DFT-PBEsol predicts that Nb4N3 (space group R-3m) has a density of electronic states g(E) within roughly 0.2 eV on either side of the Fermi level of 0.440 states/eV per atom. HSE12s gives tetragonal WGe<sub>2</sub> (space group #139) (under biaxial strain of -1.2% in the (110) plane) a density of electronic states g(E) within roughly 0.2 eV on either side of the Fermi level of 0.092 states/eV per atom, a strain energy of 7.262 meV per atom and an avg. in-plane stress (+ = tension) of -6.682 GPa. DFT-HSE06 gives tetragonal Mo<sub>8</sub>V (space group #139) (under biaxial strain of +2.4% in the (001) plane) a density of electronic states g(E) within roughly 0.2 eV on either side of the Fermi level of 0.428 states/eV per atom. TM predicts that tetragonal Ni<sub>2</sub>ZrSi<sub>2</sub> (space group #139) (under biaxial strain of +1% in the (001) plane) has a density of electronic states g(E) within roughly 0.2 eV on either side of the Fermi level of 0.560 states/eV per atom, a strain energy of 1.692 meV per atom and an avg. in-plane stress (+ = tension) of 2.388 GPa. AM05 gives rhombohedral ordered Si<sub>2.5</sub>Ge<sub>1.5</sub>C (space group #160) (sheared by +6.75% between the [11-20] and [1-100] axes) a density of electronic states g(E) within roughly 0.2 eV on either side of the Fermi level of 0.149 states/eV per atom. DFT-PBEsol predicts that hexagonal ZnSc<sub>6</sub>S<sub>2</sub> (space group #189) has a density of electronic states g(E) within roughly 0.2 eV on either side of the Fermi level of 1.411 states/eV per atom. DFT-PBEsol gives monoclinic In<sub>2</sub>Ca<sub>3</sub>Ge<sub>4</sub> (space group #12) a density of electronic states g(E) within roughly 0.2 eV on either side of the Fermi level of 0.262 states/eV per atom. DFT-PBEsol gives monoclinic SnAg<sub>2</sub>SbSe<sub>4</sub> (space group #10) (under biaxial strain of -3.6% in the (001) plane) a density of electronic states g(E) within roughly 0.2 eV on either side of the Fermi level of 0.206 states/eV per atom, a strain energy of 16.35 meV per atom and an avg. in-plane stress (+ = tension) of -3.348 GPa. DFT-r2SCAN predicts that trigonal MoV<sub>2</sub>CrN<sub>4</sub> (space group #164) (under biaxial strain of -1% in the (0001) plane) has a density of electronic states g(E) within roughly 0.2 eV on either side of the Fermi level of 0.347 states/eV per atom, a strain energy of 4.425 meV per atom and an avg. in-plane stress (+ = tension) of -7.906 GPa. WC gives orthorhombic PtCu<sub>5</sub>TaTi (space group #25) (under biaxial strain of -2.4% in the (001) plane) a density of electronic states g(E) within roughly 0.2 eV on either side of the Fermi level of 0.653 states/eV per atom. TM gives trigonal Ni<sub>4</sub>Co<sub>5</sub>Ir (space group #156) a density of electronic states g(E) within roughly 0.2 eV on either side of the Fermi level of 1.036 states/eV per atom, a spin polarisation near the Fermi level of -52.57 % and a largest local spin magnetic moment μ<sub>spin</sub> of 1.838 Bohr magnetons. DFT-PBEsol gives orthorhombic CuPdTi<sub>2</sub>Hf<sub>2</sub> (space group #65) (-3.6% biaxial strain in (001), no Poisson relaxation) a density of electronic states g(E) within roughly 0.2 eV on either side of the Fermi level of 0.607 states/eV per atom, a strain energy of 46.72 meV per atom and an avg. in-plane stress (+ = tension) of -13.08 GPa. r²SCAN+rVV10 gives orthorhombic Fe<sub>3</sub>NiO<sub>6</sub> (space group #65) (remark: not the ground state) a density of electronic states g(E) within roughly 0.2 eV on either side of the Fermi level of 0.293 states/eV per atom, a spin polarisation near the Fermi level of -98.33 % and a largest local spin magnetic moment μ<sub>spin</sub> of 2.605 Bohr magnetons. DFT-r2SCAN predicts that orthorhombic Sn<sub>2</sub>NiLa (space group #63) (+1.6% biaxial strain in (001), no Poisson relaxation) has a density of electronic states g(E) within roughly 0.2 eV on either side of the Fermi level of 0.453 states/eV per atom, a strain energy of 6.524 meV per atom and an avg. in-plane stress (+ = tension) of 2.744 GPa. PBEsol+SOC gives tetragonal IrFe<sub>3</sub> (space group #123) a density of electronic states g(E) within roughly 0.2 eV on either side of the Fermi level of 0.779 states/eV per atom, a largest local spin magnetic moment μ<sub>spin</sub> of 2.665 Bohr magnetons and a magnitude of the largest atomic orbital magnetic moment of 0.101 Bohr magnetons. DFT-PBEsol predicts that tetragonal NiCoCeP<sub>2</sub> (space group #129) (remark: doubtful) has a density of electronic states g(E) within roughly 0.2 eV on either side of the Fermi level of 0.616 states/eV per atom. LAK gives tetragonal AuPt<sub>2</sub>Sc (space group #123) a density of electronic states g(E) within roughly 0.2 eV on either side of the Fermi level of 0.182 states/eV per atom and a ⟨v<sub>F</sub>⟩ of 4.073 10⁵ m/s. DFT-HSE06 predicts that tetragonal GaPd<sub>6</sub>W (space group #123) (under biaxial strain of +2% in the (100) plane) has a density of electronic states g(E) within roughly 0.2 eV on either side of the Fermi level of 0.372 states/eV per atom. DFT-r2SCAN predicts that monoclinic ordered Sn<sub>0.5</sub>Si<sub>3.5</sub>C (space group #8) (under biaxial strain of -1.6% in the (001) plane) has a density of electronic states g(E) within roughly 0.2 eV on either side of the Fermi level of 0.037 states/eV per atom, a strain energy of 6.737 meV per atom and an avg. in-plane stress (+ = tension) of -4.002 GPa. DFT-PBEsol predicts that hexagonal Rh<sub>3</sub>CaGe<sub>2</sub> (space group #191) (-1% axial strain in the [0001] direction) (remark: doubtful: the k-mesh, or the interpolation on it, may be too coarse) has a density of electronic states g(E) within roughly 0.2 eV on either side of the Fermi level of 0.314 states/eV per atom. DFT-PBEsol gives rhombohedral CoRu<sub>3</sub>Sc<sub>2</sub> (space group #166) a density of electronic states g(E) within roughly 0.2 eV on either side of the Fermi level of 0.924 states/eV per atom, a spin polarisation near the Fermi level of -23.37 %, a largest local spin magnetic moment μ<sub>spin</sub> of 0.578 Bohr magnetons, a MAE per atom (> 0 for easy axis) of 0.030 meV per atom, a magnetocrystalline anisotropy constant K (K > 0 for an easy axis) of 0.323 MJ/m³ and an orbital moment m<sub>orb</sub> of the most strongly magnetic element of 0.066 Bohr magnetons. DFT-r2SCAN gives orthorhombic InPd<sub>5</sub> (space group #65) (sheared by +3.6% between the [010] and [100] axes) a density of electronic states g(E) within roughly 0.2 eV on either side of the Fermi level of 0.837 states/eV per atom, a strain energy of 5.116 meV per atom and a tangential stress of 2.891 GPa. DFT-HSE06 gives tetragonal Ni<sub>3</sub>Pt (space group #139) a density of electronic states g(E) within roughly 0.2 eV on either side of the Fermi level of 0.430 states/eV per atom, a spin polarisation near the Fermi level of -54.44 % and a largest local spin magnetic moment μ<sub>spin</sub> of 1.150 Bohr magnetons. SCAN gives tetragonal ZnPbSe<sub>2</sub> (space group #123) a density of electronic states g(E) within roughly 0.2 eV on either side of the Fermi level of 0.192 states/eV per atom and a ⟨v<sub>F</sub>⟩ of 7.365 10⁵ m/s. rVV10 gives body-centered cubic Y (at 2 GPa) a density of electronic states g(E) within roughly 0.2 eV on either side of the Fermi level of 2.514 states/eV per atom and a ⟨v<sub>F</sub>⟩ of 2.749 10⁵ m/s. PBEsol+SOC predicts that Fe3Al (space group Fm-3m) has a density of electronic states g(E) within roughly 0.2 eV on either side of the Fermi level of 0.889 states/eV per atom, a largest local spin magnetic moment μ<sub>spin</sub> of 2.306 Bohr magnetons and a magnitude of the largest atomic orbital magnetic moment of 0.060 Bohr magnetons. Experiment gives it an ordered moment of 1.5 μB (for Fe). DFT-HSE06 gives orthorhombic InGe<sub>2</sub>Te<sub>3</sub> (space group #71) a density of electronic states g(E) within roughly 0.2 eV on either side of the Fermi level of 0.301 states/eV per atom. DFT (LDA) gives orthorhombic Ga<sub>2</sub>CdZnBa (space group #44) a density of electronic states g(E) within roughly 0.2 eV on either side of the Fermi level of 0.399 states/eV per atom. SOGGA gives tetragonal WNb<sub>2</sub>Ge<sub>2</sub> (space group #127) a density of electronic states g(E) within roughly 0.2 eV on either side of the Fermi level of 0.592 states/eV per atom. DFT-PBEsol gives trigonal SnZnS (space group #156) (in the HgSnS lattice) a density of electronic states g(E) within roughly 0.2 eV on either side of the Fermi level of 0.351 states/eV per atom and a ⟨v<sub>F</sub>⟩ of 6.621 10⁵ m/s. DFT-r2SCAN gives orthorhombic NiMn<sub>5</sub> (space group #38) a density of electronic states g(E) within roughly 0.2 eV on either side of the Fermi level of 1.264 states/eV per atom. DFT-PBEsol gives LaPtSi2 (space group Cmcm) a density of electronic states g(E) within roughly 0.2 eV on either side of the Fermi level of 0.502 states/eV per atom, a G<sub>VRH</sub> of 56.74 GPa, a Young's modulus (Voigt–Reuss–Hill average) of 146.8 GPa, a Hill-averaged Poisson ratio of 0.294, a longitudinal wave velocity of the polycrystalline aggregate of 4.788 km s⁻¹ and a polycrystalline shear wave velocity of 2.586 km s⁻¹.